DFT results

ScInGaTiO6 in R3, No. 146; PET-OMat-S (machine-learned potential); modulus of rigidity (Hill average): 66.93 GPa; Hill-averaged Young's modulus: 176.3 GPa; elastic constant C11: 283.6 GPa; elastic constant C12: 153.6 GPa; elastic constant C13: 98.74 GPa; elastic constant C33: 209.7 GPa
C7H9N in C2/c, at 1.5 GPa; r2SCAN+rVV10; calculated minimum vertical band gap: 4.058 eV
Mo2WRu4Co in C2/m, No. 12; PET-OMat-S (machine-learned potential); softest optical mode frequency at q = 0 (negative if unstable): 53.37 cm-1
alpha-NbO2; r²SCAN; V/N: 12 Å3/atom [experiment: volume = 11.68 Å³/atom (diffraction)]
In5GaAlN7 in R3m, No. 160, ε = -1.5% along [0001], all other strain components zero; r²SCAN; effective mass of electrons: 0.14 mₑ
ordered GeS1.5Te0.5, two-dimensional crystal, -1.6% in-plane biaxial strain; r²SCAN (remark: doubtful); elastic strain energy: 7.075 meV per atom
ordered Hg0.25Mg0.75Se0.75Te0.25 in P3m1, No. 156; GGA-PBEsol; effective mass of electrons: 0.10 mₑ
TaNb2SiC4 in P3m1, No. 156, P3m1-type order, 30% pairs of dissimilar atoms; r²SCAN; V/N: 13 Å3/atom